Simulation summary

Calculations on the Nb-Ta-Mo compound Nb$_2$TaMo$_3$ (P4mm) with PET-OMat-S (machine-learned potential) (remark: without LO-TO splitting) yield a highest zone-center phonon of 247 cm⁻¹.

With r2SCAN+D3(BJ)-ATM, we obtain for SrNbNO2 (P4mm) (+4.5% shear strain between [100] and [001]) (remark: without LO-TO splitting) a highest zone-center phonon of 822 cm⁻¹.

With MACE-MPA-0 (machine-learned potential), we obtain for Sr$_6$Bi$_3$IBr$_2$ (C2/m) ((001) plane strained biaxially by +4.5%, remaining dimensions unchanged) (remark: without LO-TO splitting) a highest zone-center phonon of 111 cm⁻¹.

With PBEsol, we obtain for the Sr-Cd-Ag compound SrCdAg$_5$ (I$\bar{4}$m2) (remark: without LO-TO splitting) a highest zone-center phonon of 194 cm⁻¹.

With AM05, we obtain for the Na-In compound NaIn$_3$ (I4/mmm) (remark: without LO-TO splitting) a highest zone-center phonon of 176 cm⁻¹.

Calculations on Cd$_3$Se$_2$Te (Imm2) with LDA (remark: without LO-TO splitting) yield a highest zone-center phonon of 194 cm⁻¹.

Calculations on TiSi$_3$C$_4$ (P$\bar{4}$m2) with GFN1-xTB (tight binding) (remark: without LO-TO splitting) yield a highest zone-center phonon of 767 cm⁻¹.

Calculations on PdPt$_2$Sb$_2$ (palladium platinum antimonide) (R$\bar{3}$m) (+2% uniaxial deformation along [1$\bar{1}$00], cell otherwise fixed) with PBEsol (remark: without LO-TO splitting) yield a highest zone-center phonon of 183 cm⁻¹.

Calculations on ZnGa$_2$HfN$_4$ (zinc gallium hafnium nitride) (I$\bar{4}$2m) with PET-OMat-S (machine-learned potential) (remark: without LO-TO splitting) yield a highest zone-center phonon of 711 cm⁻¹.

Calculations on CaCuP (P63/mmc) with PBEsol (remark: without LO-TO splitting) yield a highest zone-center phonon of 311 cm⁻¹.

Calculations on Fr3CsPt2H4 (Amm2) (+1.5% biaxial strain in the (100) plane) with HSE06 (remark: without LO-TO splitting) yield a highest zone-center phonon of 1941 cm⁻¹.

With HSE06, we obtain for ScY$_4$N$_5$ (scandium yttrium nitride) (I4/m) (cell parameters taken from ScIn$_4$N$_5$) (remark: without LO-TO splitting) a highest zone-center phonon of 599 cm⁻¹.

Experimentally, unstrained SiC (3-layer polytype, F-43m) has a highest zone-centre phonon of 795 cm⁻¹ (Raman). With PBEsol, we obtain for wurtzite silicon carbide (uniaxial strain ε = -0.5% along [11$\bar{2}$0]) (remark: without LO-TO splitting) a highest zone-center phonon of 831 cm⁻¹.

With PET-OMAD-S (machine-learned potential), we obtain for NaTlAu$_2$Te$_2$ (sodium thallium gold telluride) (P$\bar{3}$m1) (remark: without LO-TO splitting) a highest zone-center phonon of 139 cm⁻¹.

Calculations on Cu$_2$ZnBr$_4$ (copper zinc bromide) (P$\bar{4}$2m) (at 3 GPa) with PET-OMAD-S (machine-learned potential) (remark: without LO-TO splitting) yield a highest zone-center phonon of 226 cm⁻¹.

Calculations on Co2Sn3 (P-3m1) (on the lattice of Co2In3) with HSE06 (remark: without LO-TO splitting) yield a highest zone-center phonon of 135 cm⁻¹.

With rVV10, we obtain for In$_3$N$_2$ (indium nitride) (R$\bar{3}$m) (remark: without LO-TO splitting) a highest zone-center phonon of 397 cm⁻¹.

With HSE06, we obtain for lutetium hafnate (C2/m) (cell parameters taken from La$_2$Hf$_2$O$_7$) (remark: without LO-TO splitting) a highest zone-center phonon of 743 cm⁻¹.

With PET-OMat-S (machine-learned potential), we obtain for Co$_2$RuSi$_2$ (cobalt ruthenium silicide) (I4/mmm) (biaxial ε$_∥$ = +2%, (001) plane) (remark: without LO-TO splitting) a highest zone-center phonon of 520 cm⁻¹.

Calculations on Cd2Pb2P3Sb (C2) (on the lattice of Cd2Sn2P3Sb) with r²SCAN (remark: without LO-TO splitting) yield a highest zone-center phonon of 315 cm⁻¹.

Calculations on Cu3Au-type MnPt$_3$ (biaxial ε$_∥$ = +0.8%, (110) plane) with PBEsol (remark: without LO-TO splitting) yield a highest zone-center phonon of 209 cm⁻¹.

Calculations on Rb2Li2GeO4 (C2/m) with PBEsol (remark: without LO-TO splitting) yield a highest zone-center phonon of 721 cm⁻¹.

In the lab, unstrained ZnGa2O4 (Fd-3m) shows a highest zone-centre phonon of 714 cm⁻¹ (Raman). Calculations on spinel zinc gallate (uniaxial strain ε = -1% along [111]) with PBEsol (remark: without LO-TO splitting) yield a highest zone-center phonon of 687 cm⁻¹.

Experimentally, SiS2 (bulk chain structure of edge-sharing tetrahedra, Ibam) has a highest zone-centre phonon of 630 cm⁻¹ (Raman). With HSE06, we obtain for silicon disulfide (Ibam) (remark: without LO-TO splitting) a highest zone-center phonon of 624 cm⁻¹.

Calculations on C15 TaCr$_2$ (biaxial ε$_∥$ = +2.25%, (111) plane) with r²SCAN (remark: without LO-TO splitting) yield a highest zone-center phonon of 399 cm⁻¹.

With r²SCAN, we obtain for SrCaLi (P4/nmm) (remark: without LO-TO splitting) a highest zone-center phonon of 244 cm⁻¹.

Calculations on BAl4As4Sb (I-4m2) (+1.5% shear strain between [100] and [001]) with PET-OMAD-S+D3(BJ) (machine-learned potential) (remark: without LO-TO splitting) yield a highest zone-center phonon of 560 cm⁻¹.

Calculations on Cu$_3$InC (copper indium carbide) (Pm$\bar{3}$m) with PBEsol (remark: without LO-TO splitting) yield a highest zone-center phonon of 555 cm⁻¹.

Calculations on BaYF5 (P4/mmm) (-2.25% biaxial strain in the (001) plane) with r2SCAN+D3(BJ) (remark: without LO-TO splitting) yield a highest zone-center phonon of 442 cm⁻¹.

Experiment gives Si (diamond, Fd-3m) a highest zone-centre phonon of 520.2 cm⁻¹ (single crystal, 298 K, Raman scattering). With PBEsol, we obtain for Si (Ia-3) (remark: without LO-TO splitting) a highest zone-center phonon of 458 cm⁻¹.

Calculations on Rb$_2$NaAsBr$_2$Cl$_4$ (I4/mmm) with PBEsol (remark: without LO-TO splitting) yield a highest zone-center phonon of 269 cm⁻¹.

Calculations on SrCr$_2$C$_2$ (strontium chromium carbide) (I4/mmm) (biaxial ε$_∥$ = +0.5%, (001) plane) with r²SCAN (remark: without LO-TO splitting) yield a highest zone-center phonon of 568 cm⁻¹.